Simulation summary

monoclinic Y₃GeN₂ (C2/m) by r2SCAN meta-GGA → D_calc 5.73 g/cm3, ΔE vs. competing phases 128 meV per atom, energy of cohesion 5.81 eV per atom, total density of states (TDOS) at E_F 0.25 per eV per atom
orthorhombic PbTi₂O₅ (lead titanium oxide) (Pmmn) by r2SCAN meta-GGA → calculated smallest direct band-gap energy E_g,dir 2.91 eV
triclinic MoTe₆O₆F₃₀ (P1̄) by r2SCAN+rVV10 → magnetization M 0.00 μB/atom
tetragonal intermetallic TaRuPd₂ (P4/mmm), (111) surface by r2SCAN meta-GGA → vacuum work function 4.96 eV
triclinic BiPd₂O₄ (bismuth palladium oxide) (P1̄) by r2SCAN meta-GGA → D_calc 8.93 g/cm3, ΔE vs. competing phases -17 meV per atom, energy of cohesion 3.98 eV per atom, total density of states (TDOS) at E_F 0.26 per eV per atom
orthorhombic SrRhSi₂ (strontium rhodium silicide) (Cmcm), (110) surface by r2SCAN meta-GGA → vacuum work function 2.55 eV
orthorhombic ordered Cs₁.₇₅Rb₀.₂₅PdI₆ (Fmm2) by HSEsol → atomic volume 40.0 Å^3/atom
β-Bi₂Ti₄O₁₁ by r2SCANh → calculated smallest direct band-gap energy E_g,dir 3.78 eV, calculated E_g (with SOC) 3.31 eV, D_calc 6.35 g/cm3, ΔE vs. competing phases -3 meV per atom; vs measured: Bi2Ti4O11 (C2/c): density 6.1 g/cm³ (single crystal, pycnometric); Bi2Ti4O11 (monoclinic, C2/c): optical gap 3.24 eV (powder, UV-Vis diffuse reflectance)
Li3Ba2TaN4 (C2/c) by r2SCAN meta-GGA (remark: no self-trapped carrier was found) → stabilisation energy of the self-trapped hole relative to the delocalised hole 0.00 eV
cubic RuPt₁₅Si₈ (ruthenium platinum silicide) (F4̄3m) by DFT (PBEsol) → atomic volume 15.1 Å^3/atom
monoclinic Ca₃PdGe₃ (calcium palladium germanide) (C2/m) by r2SCAN meta-GGA → formation energy from the elements -0.80 eV per atom
tetragonal ordered Zr₀.₂Ti₀.₈C (I4/m) by r2SCAN meta-GGA → D_calc 5.29 g/cm3, ΔE vs. competing phases 58 meV per atom, energy of cohesion 7.18 eV per atom, total density of states (TDOS) at E_F 0.13 per eV per atom
tetragonal FeCoGe₄ (iron cobalt germanide) (I422) by r2SCAN meta-GGA → magnetization M 0.43 μB/atom
monoclinic intermetallic Co₄ZnGa₁₁ (P2/m) by r2SCAN meta-GGA → magnetization M 0.00 μB/atom
hexagonal RbSnIO₆ (P6₃22) by HSE06 hybrid DFT → magnetization M 0.00 μB/atom
ε-Cu3Sn (Pmmn) by DFT (PBEsol) → atomic volume 13.8 Å^3/atom; vs measured: volume 14.05 Å³/atom (diffraction)
tetragonal Ag₂AlBSe₄ (I4̄) by r2SCAN meta-GGA → bulk modulus B 68 GPa
monoclinic KCuTe₂ (potassium copper telluride) (P2₁/c) by r2SCAN meta-GGA → formation energy from the elements -0.53 eV per atom
monoclinic CaAg₈Cd₃Si₄Te₈Se₈ (C2) by G0W0 with spin-orbit coupling → calculated E_g 1.38 eV
cubic ZnSe (zinc selenide) (Fm3̄m) by HSE06 hybrid DFT → calculated E_g 0.00 eV; vs measured: ZnSe (F-43m): band gap 2.58 eV (298 K)
tetragonal intermetallic La₄Ni₂Ru (I4̄2d), (110) surface, no spin by r2SCAN+rVV10 → surface energy γ 0.94 J/m²
Gd2Mo4O15 (P-1) by r2SCAN meta-GGA (remark: the magnetic order is undecided) → largest atomic magnetic moment 6.88 μB, magnetization 0.00 T, energy of the lowest non-ferromagnetic order relative to the ferromagnetic state 0.0 meV per magnetic atom
rock-salt CdS (Fm-3m) by r2SCAN meta-GGA → bulk modulus B 82 GPa; vs measured: CdS (P63mc): bulk modulus 59 GPa
Na2ZnSiO4 (Pc) by HSE06 hybrid DFT → magnetization M 0.00 μB/atom